Calculated properties

crystal & space group & system & functional & result & measured \\
\hline
CGeSi14 & P-42m & - & DFT (PBE) & lowest Γ-point phonon frequency excluding acoustic modes (imaginary reported as negative) 104.2 cm⁻¹ & - \\
Hf2SnTiS8 & - & sheet & DFT (PBEsol) & electron affinity 5.80 eV & - \\
monoclinic WO₃ & #14 & -0.8% strain applied along the [001] axis & DFT (PBE) & lattice constant c 7.806 angstrom & WO3 (monoclinic, P21/c): a = 7.297, b = 7.528, c = 7.68 Å (powder, P21/n setting, XRD Rietveld refinement, on the paper's own axes) \\
monoclinic SnSSe & #9 & +1.6% strain applied along the [010] axis & r2SCAN meta-GGA & energy relative to the unstrained structure 0.145 meV per atom; longitudinal stress in uniaxial tension (+) or compression (−) 0.134 GPa & - \\
wurtzite AlAs & #186 & - & GFN1-xTB (tight binding) & incompressibility 67 GPa & AlAs (zincblende, F-43m): bulk modulus 77 GPa \\
tetragonal Zn₂SiO₄ & #121 & - & PBE+U & effective mass of electrons 0.36 m₀ & - \\
Sn3SiO8 & C2/m & - & DFT (PBE) & calculated band gap Eg 1.02 eV & - \\
orthorhombic Ba₂FeSnO₆ & #65 & - & DFT (PBEsol) & calculated density 6.880 g/cm³; avg. NN distance rNN 2.116 angstrom; unit-cell parameter a 8.154 angstrom; cell parameter along the b axis 15.96 angstrom; lattice constant c 4.045 angstrom; shortest Sn nearest-neighbor distance 2.022 angstrom & - \\
cubic Li₂LaCd & #225 & - & DFT (PBE) & incompressibility 32 GPa & - \\
rhombohedral GaAlAsSb & #160 & - & DFT (PBE) & mh* (harmonic average over directions) 0.116 m₀ & - \\
trigonal HfZrS₄ & #164 & +1.6% (0001) biaxial strain & GW (G₀W₀@PBE) & calculated lowest direct band-gap energy E_dir 2.309 eV & - \\
α-quartz GeO₂ & #152 & - & DFT (PBEsol) & formation energy per atom -1.63 eV per atom & formation enthalpy -550 kJ/mol, or -1.9 eV/atom (298 K, thermochemical tables) \\